Simulation summary

Q: What does SCAN+rVV10 give for MgO4Sc2 in R3m?
A: The volume is 12.1 Å³ per atom.

Q: What does LDA give for BeCs4Sb2 in R-3m?
A: The volume is 45.2 Å³ per atom.

Q: What does r2SCAN give for Mg2SeTe in P4/mmm?
A: The mean electron effective mass is 0.26 electron masses.

Task: estimate the LDA result for B2Ta3 in P4/mbm.
Answer: volume 12.1 Å³ per atom

Q: What does MVS give for P2ScTi in I4_1/amd (fixed ScHfP2 cell)?
A: The density of states within about 0.2 eV of the Fermi level is 0.472 states/eV per atom.

Q: What does r2SCAN+SOC give for Ag2LaSn2Sr in P-3m1?
A: The density of states within about 0.2 eV of the Fermi level is 0.548 states/eV per atom.

Q: What does PBEsol give for B6V2W in P6/mmm?
A: The formation energy is -0.59 eV per atom.

Q: What does PBEsol give for copper chromium diselenide in R3m (under an applied pressure of 15 GPa)?
A: The net magnetic moment is 0.69 μB per atom.

Task: estimate the HSE06 result for S3TeZn4 in R3m.
Answer: theoretical smallest direct gap 1.156 eV

Task: estimate the PET-OMat-S (machine-learned potential) result for CCuNb2S2 in P3m1 (-1.5% (11-20) biaxial strain).
Answer: energy relative to the unstrained cell 5.924 meV/atom and mean in-plane stress, positive in tension -4.174 GPa

Task: estimate the MS-B86bl result for ScSeTe in Cm (remark: doubtful: the gap is so narrow that the bands may be crossed or inverted).
Answer: theoretical band gap 0.10 eV

Q: What does PBEsol give for lithium gallium telluride in R-3m?
A: The volume is 23.8 Å³ per atom.

Q: What does LAK give for CuGa2LaZn in I-4m2?
A: The density of states within about 0.2 eV of the Fermi level is 0.363 states/eV per atom.

Task: estimate the PBEsol result for Pb2Zn2SeSTe2 in Pm.
Answer: bulk modulus 43 GPa

Task: estimate the r2SCAN result for Cs2S3SeSrZn2 in Cm.
Answer: theoretical band gap 2.77 eV

Task: estimate the PET-OMAD-S (machine-learned potential) result for C2PtRb2 in P-3m1.
Answer: volume 25.6 Å³ per atom
Measurements on it find a volume of 26.08 Å³/atom (diffraction).

Q: What does r2SCAN+rVV10 give for Zr2Ge in P4/nmm?
A: The volume is 20.0 Å³ per atom.

Task: estimate the OFR2 result for AgTi2 in I4/mmm.
Answer: volume 16.8 Å³ per atom

Task: estimate the r2SCAN result for CaH4KRb in I4mm (shear strain of +1.8% between the [001] and [100] directions).
Answer: lowest optical phonon at the zone centre (negative if imaginary) 67.08 cm⁻¹, mean electronic relative permittivity 2.761 and long-wavelength refractive index (mean over directions) 1.662

Task: estimate the vdW-DF-C09 result for NiSnZr2 in P2_1/m.
Answer: density of states within about 0.2 eV of the Fermi level 0.960 states/eV per atom

Task: estimate the PBEsol result for InSn in P4/mmm.
Answer: density of states within about 0.2 eV of the Fermi level 0.503 states/eV per atom, elastic constant C11 80.46 GPa, elastic constant C12 27.50 GPa, elastic constant C13 44.21 GPa, elastic constant C33 55.01 GPa and elastic constant C44 6.73 GPa

Task: estimate the PBEsol result for GeN4O2Si3 in P1.
Answer: formation energy -1.39 eV per atom

Task: estimate the HSEsol result for CN2NbW2 in Cm.
Answer: density of states within about 0.2 eV of the Fermi level 0.256 states/eV per atom

Q: What does PBEsol+DMFT give for HfRuI6 in P-31m?
A: The largest lasting moment of a d shell in the paramagnet is 0.000 μB and the largest instantaneous moment of a d shell is 1.201 μB.

Q: What does LDA give for FeIrTiZn in F-43m?
A: The elastic constant C12 is 200.0 GPa, the elastic constant C44 is 120.3 GPa, the largest spin moment on one atom is 0.824 μB, the Poisson's ratio (Hill average) is 0.336, the longitudinal speed of sound in a polycrystal is 5.455 km/s and the transverse speed of sound in a polycrystal is 2.714 km/s.

Q: What does WC give for AuRhS2 in R-3m?
A: The theoretical smallest direct gap is 1.097 eV.

Q: What does PBEsol give for SrGdO4 in Cm (on the lattice of SrLaO4) (remark: doubtful: the cells may be in different spin or electronic states, so their differences needn't come from the stated change)?
A: The density of states within about 0.2 eV of the Fermi level is 0.492 states/eV per atom.

Q: What does PET-OMat-S (machine-learned potential) give for BaCaN12 in Pm?
A: The elastic Debye temperature is 279.6 K.

Q: What does HSE12 give for BaSrMg4As4 in C2/m?
A: The theoretical band gap is 2.02 eV.

Q: What does HISS give for Rh2CoAl3 in P4/mmm?
A: The lowest optical phonon at the zone centre (negative if imaginary) is 123.7 cm⁻¹.

Q: What does PBEsol give for AlHNNa in P6_3mc?
A: The volume is 11.3 Å³ per atom.

Task: estimate the GFN1-xTB (tight binding) result for Pd7V in I4/mmm (uniaxial strain ∥ [110]: -1%) (remark: without LO-TO splitting).
Answer: highest zone-center phonon frequency 203 cm⁻¹